At the LDA level, Se (elemental selenium) in P3₁21, no. 152 (+3% isotropic strain within the (0001) plane) shows an average volume per atom of 23.7 Å^3/atom. Experimentally, unstrained Se (P3221) has a volume of 27.10 Å³/atom (diffraction).
At the RPBE level, MnFePd3Ni3 in Amm2 (+3% biaxial strain in the (001) plane, other dimensions held) shows a density of states N(E) averaged over approximately E_F ± 0.2 eV of 0.773 states/eV per atom, a spin polarisation of the electronic states near the Fermi level of -56.44 %, a highest spin moment of any atom of 3.852 Bohr magnetons, an elastic strain energy of 22.00 meV per atom and a direction-averaged in-plane stress σ_ip (positive for tension) of 8.237 GPa.
At the GGA-PBE level, cubic perovskite strontium cobaltate in Pm-3m, no. 221 (antiferromagnetic order between adjacent (110) planes) shows an average volume per atom of 11.4 Å^3/atom. Measurements on SrCoO3 (Pm-3m) find a volume of 11.23 Å³/atom (diffraction).
According to PET-OMat-S (machine-learned potential), TiSiC₂ in P3m1, no. 156 has a softest optical mode frequency at q = 0 (negative if unstable) of 43.02 cm⁻¹.
At the LDA level, InGaSeTe in Ima2, no. 46 (-3.6% (001) biaxial strain, out-of-plane dimension fixed) shows a calculated bandgap of 0.18 eV.
At the PBE+D3(BJ) level, mitrofanovite Pt₃Te₄ in R-3m, no. 166 (+1% isotropic strain within the (0001) plane) shows an average volume per atom of 23.2 Å^3/atom. Experimentally, unstrained Pt3Te4 (R-3m) has a volume of 23.21 Å³/atom (diffraction).
According to LDA, WMoSe₂Te₂ in P3m1, no. 156 (uniaxial [11-20] strain of -1.5%) has a m_h* (harmonic average over directions) of 1.247 m₀.
At the GGA-PBE level, HfCr₂P₁₂ in C2/c, no. 15 shows an average volume per atom of 16.0 Å^3/atom.
According to EAM (force field), hcp Re in P63/mmc has a G_VRH of 168.9 GPa, an isotropic Young's modulus in the Voigt–Reuss–Hill (VRH) scheme of 441.6 GPa, a C11 of 611.7 GPa, a C12 of 299.7 GPa, a C13 of 234.0 GPa and a C33 of 681.4 GPa. Measurements on it find a shear modulus of 179 GPa (polycrystal, 293 K), a Young's modulus of 470 GPa (hcp), a C11 of 618.2 GPa (hexagonal, single crystal, 298 K), a C12 of 270 GPa (single crystal, 298 K, adiabatic), a C13 of 206 GPa (single crystal, 298 K, adiabatic) and a C33 of 717 GPa (hexagonal, single crystal, 293 K, ultrasonic).
At the EAM (force field) level, CoNiCu₂ in P4mm, no. 99 shows a G_VRH of 64.01 GPa, an isotropic Young's modulus in the Voigt–Reuss–Hill (VRH) scheme of 166.2 GPa, a C11 of 251.8 GPa, a C12 of 53.35 GPa, a C13 of 111.7 GPa and a C33 of 177.4 GPa.
According to GGA-PBEsol, RbKMg₂F₆ in Fm-3m, no. 225 has an effective mass of electrons of 0.48 m₀.
According to MACE-MPA-0 (machine-learned potential), Ir₂Si in P6₃/mmc, no. 194 (remark: without LO-TO splitting) has a highest Γ-point phonon frequency of 319 cm⁻¹.
According to AM05, cubic double perovskite Sr2MnWO6 in Fm-3m has a density of states N(E) averaged over approximately E_F ± 0.2 eV of 0.230 states/eV per atom, a spin polarisation of the electronic states near the Fermi level of 23.19 % and a highest spin moment of any atom of 4.229 Bohr magnetons. As measured, Sr2MnWO6 (P21/c) has an ordered moment of 4.54 μB (for Mn, 2.4 K, neutron powder diffraction).
At the revPBE level, PbSnSTe in R3m, no. 160 (+1.2% isotropic strain within the (11-20) plane) shows a calculated smallest direct gap of 0.587 eV.
According to r²SCAN, MgFeO₂ in C2/m, no. 12 (remark: not the ground state) has a net spin moment of 0.00 μB per atom.
According to r²SCAN, MnFe₂Pt₃ in P2/m, no. 10 has a density of states N(E) averaged over approximately E_F ± 0.2 eV of 0.527 states/eV per atom, a spin polarisation of the electronic states near the Fermi level of -40.29 % and a highest spin moment of any atom of 3.972 Bohr magnetons.
According to PW91, a nanosheet of BiSbSe₂Te (biaxial in-plane strain ε = +1%) has a calculated bandgap of 0.77 eV.
According to r²SCAN, Al₄P₃As in Amm2, no. 38 (with the lattice vectors of Ga₄P₃As) has a static dielectric constant of 9.6.
According to GGA-PBEsol, NiSi (nickel monosilicide) in P6₃/mmc, no. 194 has a calculated density of 4.819 g/cm^3, an average nearest-neighbor distance of 2.231 Å, a lattice constant a of 3.934 Å, a unit-cell parameter c of 4.461 Å and a d_min(Ni–any atom) of 2.231 Å. When NiSi (Pnma) is measured, the density is 5.92 g/cm³.
According to rigid-ion Morse (force field), MgZnO₂ in I-42d, no. 122 (+0.5% isotropic strain within the (100) plane) has an average volume per atom of 11.9 Å^3/atom.
According to r²SCAN, anti-Ruddlesden-Popper Ca₄Sb₂O in I4/mmm, no. 139 (-3% isotropic strain within the (001) plane) has a calculated bandgap of 1.19 eV.
According to GGA-PBE, Mo4AlSe8 in R3m has a highest spin moment of any atom of 0.224 Bohr magnetons and an energy relative to the F-43m phase of -4.40 meV per atom.
At the SevenNet-l3i5 (machine-learned potential) level, Pb₂HfTiO₆ in Fm-3m, no. 225 (+2.25% isotropic strain within the (001) plane) shows an elastic strain energy of 12.59 meV per atom and a direction-averaged in-plane stress σ_ip (positive for tension) of 6.413 GPa.
According to GGA-PBE, Sr₂ZrHfO₆ in I4/m, no. 87 has a ΔE_f of -3.37 eV per atom.
According to PET-OMat-S (machine-learned potential), Li2MnCo3O8 in R3m has a C44 of 43.89 GPa, an isotropic Poisson ratio (VRH) of 0.284, a speed of sound (longitudinal, polycrystalline) of 6.484 km/s, a transverse elastic wave velocity in the polycrystal of 3.563 km/s and a Debye temperature (elastic) of 552.8 K.
According to GGA-PBE, GaAlN₂ in Cm, no. 8 (-1% isotropic strain within the (010) plane) has a m_h* (harmonic average over directions) of 0.539 m₀, an elastic strain energy of 2.741 meV per atom and a direction-averaged in-plane stress σ_ip (positive for tension) of -3.838 GPa.
At the SevenNet-l3i5 (machine-learned potential) level, CaZnO₂ in R3m, no. 160 shows an average volume per atom of 15.1 Å^3/atom.
At the LAK level, Cs₂RbAsBr₆ in Fm-3m, no. 225 (+1.5% isotropic strain within the (001) plane) shows an effective mass of electrons of 0.52 m₀.
According to GGA-PBEsol, MgAg₂GeTe₄ in I-4, no. 82 (remark: doubtful: the gap is so narrow that the bands may be inverted) has a m_h* (harmonic average over directions) of 0.088 m₀.
At the EAM (force field) level, FePt₂Ni in Pmmm, no. 47 (+2.4% [001] uniaxial strain, lateral dimensions fixed) shows an elastic strain energy of 6.725 meV per atom and a longitudinal stress in uniaxial tension (+) or compression (−) of 6.931 GPa.
At the PBE+D4 level, In₂SSe₂ in P3m1, no. 156 shows an average volume per atom of 24.7 Å^3/atom.
At the r²SCAN level, AuSb₄ in C2/c, no. 15 shows an average volume per atom of 27.8 Å^3/atom.